DFT results

formula & symmetry & functional & result & expt. \\
\hline
hexagonal ScNbC2 & #194 & r2SCAN meta-GGA & free-carrier plasma frequency 3.45 eV; Fermi velocity v_F (rms) 5.79 ×10⁵ m/s; figure of merit ρ_0λ 24.5 ×10⁻¹⁶ Ω m²; minimum unscreened plasma frequency 3.10 eV; maximum plasma energy ħω_p 4.05 eV; electrical resistivity times electron mean free path (ρ·λ) for transport along the best axis 18.9 ×10⁻¹⁶ Ω m² & - \\
ScNi2Zn & Fm-3m & r2SCAN meta-GGA & free-carrier plasma frequency 6.14 eV; Fermi velocity v_F (rms) 5.37 ×10⁵ m/s; figure of merit ρ_0λ 7.25 ×10⁻¹⁶ Ω m² & - \\
tetragonal aluminum & #139 & r2SCAN meta-GGA & free-carrier plasma frequency 13.18 eV; Fermi velocity v_F (rms) 16.5 ×10⁵ m/s; figure of merit ρ_0λ 4.77 ×10⁻¹⁶ Ω m²; minimum unscreened plasma frequency 12.08 eV; maximum plasma energy ħω_p 13.69 eV; electrical resistivity times electron mean free path (ρ·λ) for transport along the best axis 4.44 ×10⁻¹⁶ Ω m² & Al (Fm-3m): plasma energy 14.8 eV, product of resistivity and mean free path 7.6 10⁻¹⁶ Ω m² (single crystal, by Fuchs' model, residual resistivity against thickness) \\
TaAl & P21/m & r2SCAN meta-GGA & free-carrier plasma frequency 4.30 eV; Fermi velocity v_F (rms) 4.99 ×10⁵ m/s; figure of merit ρ_0λ 14.6 ×10⁻¹⁶ Ω m²; minimum unscreened plasma frequency 3.53 eV; maximum plasma energy ħω_p 4.70 eV; electrical resistivity times electron mean free path (ρ·λ) for transport along the best axis 12.6 ×10⁻¹⁶ Ω m² & - \\